{"formula": "MgCu2GeSe4", "sg": "I-42m", "case": "(100) surface, 14.3 Å film", "xc": "HSE06", "calculated minimum vertical band gap [eV]": 1.452}
{"formula": "Cd5Se4Te", "sg": "I-4", "case": "(100) surface, 19.5 Å film", "lab value": "CdSe0.8Te0.2 (alloy, P63mc): band gap = 1.56 eV (film, optical absorption)", "xc": "HSE06", "calculated minimum vertical band gap [eV]": 1.423}
{"formula": "orthorhombic Cs2Sb", "sg": "#62", "xc": "HSE06", "calculated minimum vertical band gap [eV]": 0.816}
{"formula": "(010) monoclinic Mg3SSe2 surface", "sg": "#9", "case": "12.4 Å thick film", "xc": "HSE06", "calculated minimum vertical band gap [eV]": 3.901}